First-principles data

According to GGA-PBEsol, AgHg2InTe3Se in Cm has a volume per atom of 32.2 Å^3/atom.

According to PET-OMat-S (machine-learned potential), C1 Co2 in Pnnm has a volume per atom of 9.1 Å^3/atom. Measurements on it find a volume of 9.38 Å³/atom (diffraction).